Calculated properties

crystal & space group & system & observed & functional & formation energy [eV/atom] \\
\hline
Sc$_{5}$Si$_{2}$Sb$_{2}$ & Cmce & - & - & r2SCAN meta-GGA & -0.98 \\
Pt$_{5}$Cd$_{3}$ & P4/mmm & - & - & BEEF-vdW & -0.25 \\
NaW$_{2}$O$_{4}$F$_{5}$ & P1 & - & - & r²SCAN+rVV10 & -2.64 \\
ScAl$_{19}$As$_{20}$ & P$\bar{4}$ & - & - & r2SCAN meta-GGA & -0.64 \\
SrMgSi$_{2}$S$_{6}$ & I4/mcm & - & - & r²SCAN+rVV10 & -1.25 \\
TlBi$_{2}$Te$_{4}$ & R$\bar{3}$m & - & - & r²SCAN+rVV10 & -0.24 \\
ZnCl2 & P42/nmc & - & ZnCl2 (Pna21): formation enthalpy = -415.1 kJ/mol, or -1.434 eV per atom (at 298 K) & r²SCAN+rVV10 & -1.42 \\
Ni2Sn4Te & R-3m & - & - & r2SCAN meta-GGA & -0.09 \\
LiZr2TaC2O2 & R-3m & - & - & DFT (PBEsol) & -1.83 \\
Li$_{2}$Cd$_{2}$S$_{3}$ & R$\bar{3}$m & - & - & r²SCAN+rVV10 & -1.06 \\
Er$_{2}$ZrNi$_{2}$ & R$\bar{3}$ & - & - & r2SCAN meta-GGA & -0.34 \\
TlCdF$_{3}$ & P4/nmm & - & - & r²SCAN+rVV10 & -2.26 \\
HfSnN$_{2}$ & R$\bar{3}$m & - & - & r2SCAN meta-GGA & -0.87 \\
Sr$_{6}$Pb$_{12}$(OH)$_{4}$S$_{15}$Br$_{2}$ & Cm & - & - & vdW-DF3-opt2 & -1.25 \\
Ba$_{8}$NiPt$_{7}$Si$_{8}$ & R3 & - & - & r2SCAN meta-GGA & -1.00 \\
Mg$_{2}$Be$_{17}$ & R$\bar{3}$m & - & - & r2SCAN meta-GGA & 0.06 \\
ThH2S & Pmmn, orthorhombic & - & - & r2SCAN meta-GGA & -1.27 \\
Lu$_{15}$UW$_{7}$SbO$_{48}$ & P1 & - & - & r²SCANh & -3.22 \\
YS2 & P21/c & - & - & r2SCAN meta-GGA & -1.99 \\
CaLaScHfO$_{6}$ & Pc & - & - & r2SCAN meta-GGA & -3.73 \\
AlTi$_{3}$O$_{8}$ & P$\bar{1}$ & ISPIN = 1 & - & r²SCAN+U & -3.07 \\
CuCrO$_{4}$ & P$\bar{1}$ & - & - & r²SCAN+U+rVV10 & -1.30 \\
AlSeBr$_{7}$ & Pc & - & - & r²SCAN+rVV10 & -0.66 \\
In$_{4}$SnTe$_{4}$ & Pa$\bar{3}$ & - & - & r²SCAN+rVV10 & -0.37 \\
LuCo2Si2 & I4/mmm & - & - & r2SCAN meta-GGA & -0.74 \\
Ba2CeBiO6 & P-1 & - & - & r2SCAN meta-GGA & -2.70 \\
Ba$_{3}$V$_{6}$O$_{17}$(O$_{2}$) & P1 & - & - & r2SCAN meta-GGA & -2.70 \\
YAu$_{3}$ & Cmcm & - & - & r2SCAN meta-GGA & -0.71 \\
RuOsTe4 & P212121 & - & - & r²SCAN+rVV10 & -0.27 \\
Cd$_{6}$Te$_{5}$S & P3m1 & - & - & r²SCAN+rVV10 & -0.54 \\
Ni$_{3}$Ir$_{4}$Zn & P$\bar{6}$m2 & - & - & r2SCAN meta-GGA & 0.00 \\
SrCu$_{2}$GeS$_{4}$ & P3$_{1}$21 & - & - & r2SCAN meta-GGA & -0.94 \\